DFT (PBEsol) predicts that Sr3HfMn2O9 in P4mm has an energy of formation of -2.7 eV per atom.

PBE+D3(BJ) gives Mo2S2SeTe in P3m1 (-1% strain applied along the [11-20] axis) a mean transverse strain of 0.177 %.

MACE-MPA-0 (machine-learned potential) predicts that MgCdTi4O8 in F-43m has a longitudinal speed of sound in a polycrystal of 6.643 km/s, a transverse speed of sound in a polycrystal of 2.767 km/s and an elastic Debye temperature of 410.5 K.

r2SCAN meta-GGA predicts that D019 LaAl3 has a calculated band gap of 0.0 eV.

GW (G₀W₀@PBE) predicts that ordered In0.5Al0.5P in P-4m2 has a calculated band gap of 2.2 eV. In the lab, In0.5Al0.5P (alloy, F-43m) shows a smallest direct gap of 2.69 eV (film, 5 K).

r2SCAN+rVV10 predicts that antiperovskite La3InO in Pm-3m has a volume of 26 Å³ per atom.

DFT (PBEsol) gives Li4NiPdAs4 in C2/m ((001)-plane biaxial strain: +1%) a density of states within about 0.2 eV of the Fermi level of 0.199 states/eV per atom, an energy relative to the unstrained cell of 1.110 meV/atom and a mean in-plane stress, positive in tension of 1.140 GPa.

PBE+D2 predicts that a 2D slab of Ge2PBr (biaxially strained in plane by +2%) has a mean electron mass of 0.18 electron masses.

LAK gives CaIn in Pm-3m a density of states within about 0.2 eV of the Fermi level of 0.430 states/eV per atom and a mean Fermi velocity of 9.782 10⁵ m/s.

GW (G₀W₀@LDA) predicts that zinc-blende SiGe in F-43m (at 4 GPa) has a calculated band gap of 0.9 eV. Experiment gives Si0.5Ge0.5 (alloy, amorphous) an optical gap of 1.45 eV (film, hydrogenated a-Si,Ge:H, about 50 at.% Ge, glow discharge, Tauc plot).

DFT (PBE) gives Rh (remark: doubtful) a mean distance to the nearest neighbour of 2.708 Å.

DFT (PBE) predicts that α′-NaV2O5 (P = 12 GPa) has a largest spin moment on one atom of 0.149 μB.

SevenNet-0 (machine-learned potential) gives InAlO3 in R3c ((10-10)-plane biaxial strain: -0.5%) an energy relative to the unstrained cell of 0.462 meV/atom and a mean in-plane stress, positive in tension of -1.401 GPa.

DFT (PBEsol) predicts that Sc2InGaS6 in Cm ((001)-plane biaxial strain: -1%) has a volume of 21 Å³ per atom.

r2SCAN+SOC predicts that CuAu2Sb2 in I4/mmm has a density of states within about 0.2 eV of the Fermi level of 0.488 states/eV per atom.

AM05 predicts that Ba2PCl in R-3m has a volume of 35 Å³ per atom. As measured, it has a volume of 35.15 Å³/atom (diffraction).

DFT (PBE) predicts that MnFe2Pt in P3m1 (using the MnFe2Co cell parameters) (remark: doubtful) has a resistivity times mean free path, ρλ (in the basal plane) of 4.625 10⁻¹⁶ Ω m² and a resistivity times mean free path, ρλ (along c) of 10.53 10⁻¹⁶ Ω m².

DFT (PBEsol) predicts that calcite-type ScBO3 in R-3c has a volume of 10 Å³ per atom. In experiments on ScBO3 (R-3c), the volume is 9.93 Å³/atom (diffraction).

HSE06@PBE predicts that SnGeSi2O8 in P2/m ((001)-plane biaxial strain: +2.4%) has a calculated smallest direct gap of 3.660 eV.

DFT (PBEsol) gives Sr2CrPbO6 in Fm-3m a net moment of 0.2 μB per atom.

DFT (PBEsol) gives Zn3InAlO6 in R3m (+1% biaxial strain in the (0001) plane) a volume of 12 Å³ per atom.

DFT-LDA gives Li2Mg3As2Te in P4/mmm (remark: doubtful: it includes the strain energy of another functional's geometry) an energy of formation of -0.6 eV per atom.

MACE-MPA-0 (machine-learned potential) gives Ga3AlP2Sb2 in Amm2 a bulk modulus of 63 GPa.

rev-vdW-DF2 gives SnMoS4 in P-6m2 (-1.2% biaxial strain in the (0001) plane) a volume of 20 Å³ per atom.